formula & space group & system & theory & theoretical E$_{g}$^dir [eV] & measured \\
\hline
4H-CdI$_{2}$ & P6$_{3}$mc, no. 186 & freestanding sheet, 1-layer slab & r²SCAN+D3(BJ) & 3.136 & CdI2 (P63mc): smallest direct gap 3.8 eV (at an unstated temperature, by optical reflectivity, on a single crystal) \\
Al2O3 & - & (0001) film, about 9 Å thick & PBEsol & 4.910 & - \\
SnSSe & P6$_{3}$mc, no. 186 & freestanding sheet, 1-layer slab & HSEsol & 2.100 & - \\
Nb$_{2}$SeS$_{3}$Br$_{4}$ & Cm, no. 8 & - & HSE06@PBE & 2.049 & - \\
beta-Ga2O3 & C2/m & (001) surface, 22.6 Å film & PBEsol & 1.100 & bulk Ga2O3 (β, monoclinic, C2/m): smallest direct gap 4.76 eV \\
β-Si$_{3}$N$_{4}$ & - & (0001) surface, 5.8 Å slab & HSE06 & 3.662 & bulk Si3N4 (γ, spinel, Fd-3m): band gap 5.05 eV (direct) \\
K4HfCS6 & Imm2 & (010) surface, 11.3 Å film & HSE06@PBE & 2.893 & - \\
Ge$_{2}$SeTe & Pmc2$_{1}$, no. 26 & freestanding sheet, 1-layer slab & rev-vdW-DF2 & 0.864 & - \\
HfZrO$_{4}$ & Pc, no. 7 & (010) surface, 15.7 Å slab & PBE0@PBE & 6.363 & - \\
WMoS$_{3}$Se & Cm, no. 8 & freestanding sheet, thickness of 2 layers & PBE+D3(BJ) & 1.366 & - \\
BVS$_{4}$ & I$\bar{4}$, no. 82 & (100) surface, 5.1 Å slab & PBEsol & 0.435 & - \\
Ga2AlAs2Sb & P3m1 & (11-20) surface, 8.2 Å film & LDA & 1.248 & - \\